Simulation summary

When LiCaLuF6 (space group #143) (+1.6% uniaxial strain along [1-100]) is calculated with MACE-MPA-0 (machine-learned potential), the average volume per atom is 12 Å³/atom.

We ran r²SCAN on PbMn2S6 (space group P-31m) (remark: not the ground state) and found that its average volume per atom is 20 Å³/atom.

When MnFeCoNi5 (space group #123) is calculated with PET-OMat-S (machine-learned potential), the average volume per atom is 11 Å³/atom.

We ran rev-vdW-DF2 on TaSn3S2Se6 (space group #156) and found that its average volume per atom is 24 Å³/atom.

We ran PBEsol on Ni2Al3 (space group #139) (-2.4% uniaxial strain along [100]) and found that its average volume per atom is 12 Å³/atom.

When Cd5Hg2S7 (space group #160) is calculated with Stillinger-Weber (force field), the average volume per atom is 25 Å³/atom.

When scheelite CaWO4 (+3% biaxial strain in the (100) plane) is calculated with PBEsol, the average volume per atom is 13 Å³/atom. When unstrained CaWO4 (I41/a) is measured, the volume is 13.03 Å³/atom (diffraction).

We ran GFN1-xTB (tight binding) on PtNb2S6 (space group #12) (at 4.5 GPa) and found that its average volume per atom is 15 Å³/atom.